1. La₂InSi₂ in Pbam, no. 55, with b the longest axis and c the shortest: r2SCAN meta-GGA lattice parameter a 7.708 angstrom, length of lattice vector b 14.976 angstrom, lattice constant c 4.442 angstrom; vs experiment: a = 7.62, b = 14.944, c = 4.421 Å (single crystal, single-crystal XRD, on the paper's own axes)
2. a-InGaZnO₄ at a low density of 5.53 g/cm³, Ga atom (bonded to 4 O at 1.84 to 1.87 Å), melt-quench model no. 5, without defects: LAK on r²SCAN geometries (remark: such values missed their lab check; a learned potential made the glass; the sign means little, as η is near 1) ⁷¹Ga quadrupole coupling C_Q (eQV_zz/h) 12.7 MHz
3. additional copper atom in the amorphous ZrO₂ matrix, Fermi level in the centre of the gap: PBEsol on r²SCAN geometries (remark: not checked against measurements; a learned potential made the glass) energetically favoured charge state 1 e
4. gaseous SrF2⁻, doublet, anion of: strontium difluoride: ωB97X-D3(BJ) Hirshfeld charge q(Sr) 0.09 e, charge on each fluorine atom by Hirshfeld partitioning -0.54 e, spin population (Hirshfeld) of the strontium atom 0.99, Hirshfeld spin population on each F atom 0.01
5. monoclinic HfO₂ in P2₁/c, no. 14, As-on-O substitution, 3-fold Hf-coordinated O site, mean distance 2.08 Å, total magnetic moment 0 μB for q = +1 and 1 μB for q = 0: r2SCAN meta-GGA (remark: it has rearranged away from the named sites; a lower electronic state was found; one charge is never the lowest (negative U); the host also self-traps holes; such values missed their lab check) PL FWHM (0 K, hole capture, initial charge 0) 0.44 eV
6. gaseous thd⁺, singlet, rearranged, cation of: the neutral radical of the 2,2,6,6-tetramethyl-3,5-heptanedionato ligand: ωB97X-D3(BJ) shortest C–H distance 1.089 angstrom, shortest C-C distance 1.355 Å, shortest C–O distance 1.137 angstrom
7. Rh in Fm3̄m, no. 225, vanadium replacing rhodium at the intrinsic stacking fault on the (111) plane: r2SCAN meta-GGA Q_Bader(V), site nearest the fault plane 1.29 e, dNN(V), site closest to fault plane 2.632 angstrom, Bader charge on V in the bulk-like region far from the fault 1.30 e, shortest interatomic distance to V at a site far from the fault 2.651 angstrom, relaxation volume at a bulk-like site far from the fault plane -1.0 Å³
8. Si(100)-(2×1), with one H on each dimer atom, reaction PH2(tBu) → PH(tBu)* + H* (opening one of the surface's Si-Si bonds; PH2(tBu) = (tert-butyl)phosphine), 1.18 nm² cell: HSE06-D3(BJ)//r²SCAN+rVV10 (remark: r2SCAN+rVV10 missed its lab check on barriers) activation barrier from the adsorbed state 1.06 eV, ΔE‡ relative to the separated reactants 0.61 eV
9. cleavage of the Si–Ge bond by aqueous HF₂⁻ in the SiH(OH)₂-GeH₃ cluster model of SiGe, 3 additional explicit water molecules, 1 M etchant, associative mechanism: LC-ωPBE-D3(BJ)/SMD//B3LYP-D4 (remark: this method missed its lab check) product-complex free energy at 25 °C, referenced to the free reactants -82.8 kJ/mol
10. GaAs, Zr-on-Ga substitution, N_defect = 1e20 cm^-3, charge state +1, free-carrier scattering omitted: PBEsol (partly with r²SCAN force constants) + T-matrix and Boltzmann transport (remark: the same calculation in r2SCAN missed its lab check on dopants that give free carriers; the defect's scattering is probably a little low; from a small supercell, whose images affect the defect strongly) κL at 200 K 26.6 W/m·K, κL at 400 K 15.2 W/m·K, κL at 600 K 10.6 W/m·K
11. initially bare Ru(0001), after adsorbing 4.0 Br per nm², reaction 1/2 Br2(g) → Br(surface), 0.76 nm² cell: r²SCAN+rVV10 (remark: this method missed its lab check) mean reaction energy between zero coverage and this coverage -2.77 eV, ΔEr averaged over the coverage interval starting at 1.3 nm⁻² and ending at this coverage -2.78 eV
12. 5-layer stack of WSe2 in AbA CaC BcB CbC BaB stacking, sites labeled bottom to top, uppercase for anions and lowercase for cations: HSE06 on r²SCAN+rVV10 geometries (remark: not checked against measurements) valence band maximum at the Γ point with respect to the top-surface vacuum level -5.262 eV, contribution of layer 1 from the bottom to the valence band maximum 12 %, contribution of layer 2 from the bottom to the valence band maximum 37 %, contribution of layer 3 from the bottom to the valence band maximum 32 %, contribution of layer 4 from the bottom to the valence band maximum 16 %, contribution of layer 5 from the bottom to the valence band maximum 3 %
13. aqueous [TeO2(OH)]⁻, trigonal pyramidal, singlet: ωB97M-V/SMD//B3LYP-D4 with no outer waters intrinsic atomic orbital (IAO) charge of the Te atom 1.95 e, average net charge per oxo ligand from IAO population analysis -1.2 e, sum of IAO atomic charges over the OH ligand -0.55 e, intrinsic atomic orbital (IAO) charge of the most positive hydrogen 0.388 e
14. polar orthorhombic Hf₀.₅Zr₀.₅O₂ (space group 29) with a cation-site Ti fraction of 6.25%, (111) film under 0% biaxial strain, one quasirandom Hf₁₅Zr₁₅Ti₂O₆₄ supercell, lowest of the unconstrained polarization-reversal paths found, 32 f.u. reversed: r²SCAN+rVV10 cell volume per cation at the saddle point 33.40 Å³, theoretical band gap (at the transition state) 3.8 eV
15. planar-constrained hexagonal h-Al₀.₆₇Sc₀.₃₃N with 4.17% of the cations replaced by B, zero pressure, one Al₃₀Sc₁₆B₂N₄₈ SQS: HSE06 on r²SCAN+rVV10 geometries (remark: not checked against measurements) valence band offset relative to the wurtzite phase (anion-aligned) 0.99 eV, LUMO level relative to the wurtzite phase's LUMO, aligned at the anions -0.12 eV
16. amorphous SiO2 with 4.1 OH per nm², RuO4 adsorbed on a full inhibitor layer of 2,2,6,6-tetramethyl-3,5-heptanedione (enol) (bound by Hthd + OH* → C11H19O2* + H2O; 1.4 per nm²), 1.45 nm² cell, gas at 10 Pa: transition-state theory on HSE06-D3(BJ)//r²SCAN+rVV10 (remark: not checked against measurements; one patch of a glass that a learned potential made; the reference layer relaxed to a lower form; the slab has a lower form; with estimated vibrations) log10 of the equilibrium fractional coverage of the molecular (non-dissociated) precursor state at 250 °C, ignoring its reactions -7.6